Computed values

cesium auride (CsAu) (Pm-3m, no. 221), (001)-plane biaxial strain: +1%
functional: rSCAN
theoretical lowest direct bandgap: 1.806 eV

half-Heusler titanium nickel tin, pressure: 2.5 GPa
functional: WC
theoretical lowest direct bandgap: 1.208 eV

YGaN2 (P-4m2, no. 115)
functional: WC
theoretical lowest direct bandgap: 1.742 eV

w-boron nitride (P63mc, no. 186), shear strain of +4.5% between the [1-100] and [0001] directions
functional: GFN1-xTB (tight binding)
theoretical lowest direct bandgap: 9.263 eV
experiment: BN (hexagonal (layered), P63/mmc): smallest direct gap = 6.42 eV (film, 300 K, photocurrent excitation spectroscopy)

Rb2PdF6 (Fm-3m, no. 225)
functional: r2SCAN+rVV10
theoretical lowest direct bandgap: 2.702 eV

tetragonal palladium oxide (P42/mmc, no. 131), pressure: 15 GPa
functional: HSE06
theoretical lowest direct bandgap: 0.953 eV
experiment: PdO (P42/mmc) at ambient pressure: optical gap = 0.8 eV (298 K, Kramers-Kronig analysis)

rock-salt MgS (Fm-3m), +4.5% shear strain between [110] and [001]
functional: GW (G0W0 from PBE)
theoretical lowest direct bandgap: 4.976 eV

ScAuO2 (P63/mmc, no. 194)
functional: HSE06
theoretical lowest direct bandgap: 3.092 eV

cassiterite (tin dioxide), under biaxial strain of -3% in the (001) plane, other dimensions fixed
functional: HSE06+D3(BJ)
theoretical lowest direct bandgap: 3.449 eV
experiment: unstrained SnO2 (P42/mnm): band gap = 3.6 eV (0 K)

calcite calcium carbonate, [0001] axis strained uniaxially by +3%
functional: r2SCAN
theoretical lowest direct bandgap: 5.754 eV

rock-salt rubidium iodide (Fm-3m, no. 225)
functional: GW (G0W0 from PBE)
theoretical lowest direct bandgap: 6.146 eV
experiment: band gap = 6.1 eV (rocksalt)

diamond cubic silicon (Fd-3m, no. 227)
functional: HSE06
theoretical lowest direct bandgap: 3.344 eV
experiment: smallest direct gap = 3.4 eV (300 K)

zinc-blende cadmium selenide (F-43m, no. 216)
functional: HSE06@PBE
theoretical lowest direct bandgap: 1.374 eV
experiment: band gap = 1.7 eV (zincblende, 300 K)

delafossite ScCuO2 (R-3m, no. 166)
functional: PBEsol
theoretical lowest direct bandgap: 2.166 eV
experiment: optical gap = 3.88 eV (3-layer polytype, powder, UV-vis absorption spectra)

ScGaAl2N4 (P-42m), +2.4% biaxial strain in the (001) plane
functional: HSE06
theoretical lowest direct bandgap: 4.518 eV

NaCl-type barium sulfide, (111)-plane biaxial strain: +0.75%
functional: GW (G0W0 from PBE)
theoretical lowest direct bandgap: 3.595 eV
experiment: unstrained BaS (NaCl structure, Fm-3m): smallest direct gap = 3.94 eV (2 K, at X)

2H-SiC (P63mc), +1.2% uniaxial strain along [0001]
functional: WC
theoretical lowest direct bandgap: 3.962 eV
experiment: unstrained SiC (cubic, F-43m): smallest direct gap = 6.0 eV (300 K)

rock-salt potassium bromide (Fm-3m, no. 225)
functional: LDA (VWN)
theoretical lowest direct bandgap: 4.085 eV
experiment: band gap = 7.5 eV (NaCl structure, approximate value)

MgZnO2 (P4/mmm)
functional: r2SCAN
theoretical lowest direct bandgap: 3.677 eV
experiment: MgZnO2 (alloy, P63mc): band gap = 4.5 eV (film)

YSeH (P-6m2, no. 187), [11-20] axis strained uniaxially by +2.4%
functional: PBE0@PBE
theoretical lowest direct bandgap: 3.273 eV

alpha-cesium chloride (Pm-3m, no. 221)
functional: GW (G0W0 from PBE)
theoretical lowest direct bandgap: 7.886 eV
experiment: band gap = 8.3 eV

LiF (Fm-3m), +0.5% biaxial strain in the (111) plane
functional: PBE0@PBE
theoretical lowest direct bandgap: 12.19 eV
experiment: unstrained LiF (NaCl structure, Fm-3m): band gap = 13.6 eV

antifluorite rubidium sulfide (Fm-3m, no. 225), pressure: 8 GPa
functional: GW (G0W0 from PBE)
theoretical lowest direct bandgap: 4.697 eV

KSnP (P63mc, no. 186)
functional: rSCAN
theoretical lowest direct bandgap: 1.365 eV

SrMg2N2 (P-3m1, no. 164), at the lattice parameters of CaMg2N2
functional: PBE
theoretical lowest direct bandgap: 2.405 eV

ordered Sn0.5Ge0.5O2 (I-4m2, no. 119), (100)-plane biaxial strain: -1.5%
functional: HSE06@PBE
theoretical lowest direct bandgap: 3.860 eV

Rb2Te (Fm-3m), on the lattice of Rb2Se
functional: GW (G0W0 from PBE)
theoretical lowest direct bandgap: 4.091 eV

ordered Sc0.25Al0.75N (P3m1, no. 156)
functional: GW (G0W0 from PBE)
theoretical lowest direct bandgap: 4.499 eV

CdBeSSe (R3m, no. 160)
functional: PBEsol0
theoretical lowest direct bandgap: 3.575 eV

ordered In0.5Al0.5P0.5As0.5 (P3m1, no. 156), (0001)-plane biaxial strain: +0.75%
functional: r2SCAN+rVV10
theoretical lowest direct bandgap: 1.669 eV

AlBP2 (P3m1, no. 156), (11-20)-plane biaxial strain: -1%
functional: PBE
theoretical lowest direct bandgap: 1.137 eV

rock-salt sodium bromide (Fm-3m, no. 225)
functional: GW (G0W0 from PBE)
theoretical lowest direct bandgap: 6.579 eV
experiment: band gap = 7.5 eV (NaCl structure, approximate value)